First-principles data

Formula; Symmetry; System; Functional; Mean atomic volume [A^3/atom]; measured
Ni4O8SiSn; F-43m; at 8 GPa; rigid-ion Morse (force field); 10; -
zincblende aluminum nitride; -; -; r2SCAN; 10; AlN (P63mc): volume 10.43 Å³/atom (diffraction)
GaHfInN4Zn; Pm; -; optB86b-vdW; 14; -
magnesium boron nitride; P63/m; -; MACE-MPA-0 (machine-learned potential); 10; Mg3BN3 (P63/mmc): volume 12.46 Å³/atom (diffraction)
ordered Ga0.25Al0.75N; P-43m; -; PET-OMat-S (machine-learned potential); 11; -
As2NiSrTi; I-4m2; -; PET-OMat-S (machine-learned potential); 20; -
RbHgScF6; P312; -; PBEsol; 19; -
CoFe2; Cmmm; -; vdW-DF2; 12; -
tellurium trioxide; R-3c; -4.5% biaxial strain in the (11-20) plane; optB88-vdW; 12; unstrained TeO3 (R-3c): volume 11.27 Å³/atom (diffraction)
HfMo2N2; Immm; -; MS-B86bl; 12; -
Sr2Ga2Al2TeS7; Cm; +1.2% uniaxial strain along [100]; PBEsol; 24; -
Mg2STe; R-3m; -; PET-OMAD-S (machine-learned potential); 21; -
ordered GaSb0.4As0.6; Cm; -; PBEsol; 25; -
SrPtGa2Si; I4mm; -; optB88-vdW; 20; -
GaIn2N5Y2; R-3m; -0.75% biaxial strain in the (10-10) plane; HSE06; 13; -
GeO4Ti; Cmmm; -; rigid-ion Morse (force field); 10; -